C2H6Se6 (space group P21/c) by rVV10 -> volume per atom 18.4 Å³ per atom
orthorhombic In5AlP4Sb2 (space group Pmm2) by PBEsol -> volume per atom 27.3 Å³ per atom
tetragonal Ti2FeIr2CuGa2 (space group P-4m2), (001) biaxial strain, ε = -0.5% by PBEsol -> volume per atom 13.5 Å³ per atom
titanium dioxide-B, under uniaxial strain of +1% in the [100] direction by r2SCAN -> volume per atom 12.0 Å³ per atom [observed: unstrained TiO2 (P42/mnm): volume 10.39 Å³/atom (diffraction)]
tetragonal Cu3CS4 (space group I-42m), under uniaxial strain of +0.5% in the [001] direction by HISS -> volume per atom 15.4 Å³ per atom
B2 NiTi (space group Pm-3m) by r2SCAN -> volume per atom 13.3 Å³ per atom [observed: NiTi (P21/m): volume 13.73 Å³/atom (diffraction)]
monoclinic SOI2 (space group P2_1/c), 1 GPa by MACE-MPA-0+D3(BJ) (machine-learned potential) -> volume per atom 29.0 Å³ per atom
hexagonal CdAl2B6 (space group P6/mmm) by SCAN -> volume per atom 9.4 Å³ per atom
MgGa2SiAs4 (space group Aem2) by r2SCAN -> volume per atom 23.1 Å³ per atom
ZrCu4Cd (space group F-43m) by HSE06 -> volume per atom 14.6 Å³ per atom
tetragonal Rb2CaBr2I2 (space group I4/mmm) by PBEsol -> volume per atom 40.9 Å³ per atom
tetragonal Sc4RuAg3 (space group P4/mmm) by PET-OMat-S (machine-learned potential) -> volume per atom 19.3 Å³ per atom
trigonal CoPt2Cu2 (space group P-3m1), under uniaxial strain of -1.2% in the [0001] direction by r2SCAN -> volume per atom 13.2 Å³ per atom
orthorhombic Mo3CAs (space group Cmcm) by r2SCAN+SOC -> volume per atom 13.6 Å³ per atom
PuNi3-type YNi3 by r2SCAN -> volume per atom 14.1 Å³ per atom [observed: volume 14.57 Å³/atom (diffraction)]
triclinic Li2AgAuP4 (space group P1) by PET-MAD-S 1.6 (machine-learned potential) -> volume per atom 18.1 Å³ per atom
CaTiO3 (space group I4/m) by MACE-MPA-0 (machine-learned potential) -> volume per atom 15.1 Å³ per atom [observed: CaTiO3 (Pnma): volume 11.18 Å³/atom (diffraction)]
orthorhombic Y2CuGe6 (space group Amm2), under uniaxial strain of +1% in the [010] direction by r2SCAN -> volume per atom 19.5 Å³ per atom
Li2HAsS4 (space group P1) by GAM -> volume per atom 20.9 Å³ per atom
ScSiGeTaO8 (space group I-4m2), +1.6% biaxial strain in the (001) plane by PET-MAD-S 1.6 (machine-learned potential) -> volume per atom 11.0 Å³ per atom
CaPdO3 (space group P63/mmc), at 8 GPa by PBEsol -> volume per atom 11.7 Å³ per atom
ZrTi3Si3Ge (space group Pm) by PET-MAD-S 1.6 (machine-learned potential) -> volume per atom 15.9 Å³ per atom
monoclinic C4H8N2O4 (space group C2/m) by HSE06+D3(BJ) -> volume per atom 9.3 Å³ per atom [observed: volume 9.35 Å³/atom (diffraction)]
HfFeGe (space group P63/mmc) by r2SCAN -> volume per atom 15.8 Å³ per atom
orthorhombic Nb5Pb (space group Cmmm) by HSE06 -> volume per atom 18.6 Å³ per atom
tetragonal Na2La2AsCl5 (space group I4/mmm) by rev-vdW-DF2 -> volume per atom 31.5 Å³ per atom
orthorhombic titanium monotelluride (space group Cmcm) by AM05 -> volume per atom 20.9 Å³ per atom [observed: TiTe (P63/mmc): volume 20.34 Å³/atom (diffraction)]
Cs2NaZnF6 (space group Fm-3m), -0.5% biaxial strain in the (111) plane by r2SCAN+SOC -> volume per atom 16.4 Å³ per atom
Ga3Al3N4P2 (space group P3m1) by PBEsol -> volume per atom 13.5 Å³ per atom
tetragonal Sc2BC2 (space group I4/mmm) by MACE-MPA-0 (machine-learned potential) -> volume per atom 11.7 Å³ per atom
orthorhombic OsCo5Ga6 (space group Immm) by PET-OMat-S (machine-learned potential) -> volume per atom 12.4 Å³ per atom
rhombohedral Li2SiTeO6 (space group R3) by r2SCAN -> volume per atom 9.8 Å³ per atom